When Al$_{12}$As$_{9}$SbP$_{2}$ (space group No. 6) is calculated with GFN1-xTB (tight binding), the energy of mixing from Al4As3Sb and Al4As3P in the Pmm2 structure is -4.452 meV/atom. When a (0 0 1)-oriented surface of B1 NaF (film 7.0 angstroms in thickness) is calculated with rSCAN, the ionization potential is 7.26 eV. When Sn3SiGe4 (space group P-43m) is calculated with GFN1-xTB (tight binding), the energy of mixing from SiGe and SnGe in the F-43m structure is -22.79 meV/atom. When ZnCdIn$_{4}$O$_{8}$ (space group No. 216) is calculated with r2SCAN+rVV10 (remark: doubtful: it includes the strain energy of another functional's geometry), the energy of mixing from CdIn2O4 and ZnIn2O4 in the Fd-3m structure is 11.74 meV/atom. When the (010) surface of YSc2In2N5 (space group Imm2) (9.4 Å film) is calculated with DFT-PBE, the ionization potential is 3.91 eV. When Sc$_{5}$InN$_{6}$ (space group No. 65) is calculated with WC, the theoretical widest gap near the Fermi level is 0.261 eV and the theoretical gap between filled and empty levels is 0.261 eV. When a slab cut parallel to the (110) plane of NiAl (roughly 8 Å in thickness, outermost Al sites occupied by Ga) is calculated with DFT (LDA), the density of states within about 0.2 eV of the Fermi level is 0.528 states/eV per atom. When a (11$\bar{2}$0)-oriented surface of Co$_{2}$NiSi$_{6}$ (space group No. 164) (film 3.8 angstroms in thickness) is calculated with rev-vdW-DF2, the density of states within about 0.2 eV of the Fermi level is 0.490 states/eV per atom. When MgZnO2 (space group Pmma) (under +2% of biaxial strain in the (100) plane ({0001} on the underlying hexagonal axes)) is calculated with PBE+D3, the theoretical widest gap near the Fermi level is 1.490 eV and the theoretical gap between filled and empty levels is 1.490 eV. In the lab, MgZnO2 (alloy, P63mc) shows a band gap of 4.5 eV (film). We ran SevenNet-l3i5 (machine-learned potential) on Au$_{3}$MgZn$_{2}$ (space group No. 164) and found that its highest zone-centre vibration of the computed cell is 247.7 cm⁻¹ and its energy of mixing from AuZn and AuMg in the Pm-3m structure is -9.852 meV/atom. We ran DFT (r2SCAN) on Y$_{2}$Sc$_{2}$In$_{2}$GaN$_{7}$ (space group No. 44) and found that its mean electronic relative permittivity is 8.668 and its long-wavelength refractive index (mean over directions) is 2.944. When Si$_{3}$Ge (space group No. 115) is calculated with MACE-MPA-0 (machine-learned potential), the elastic Debye temperature is 460.5 K.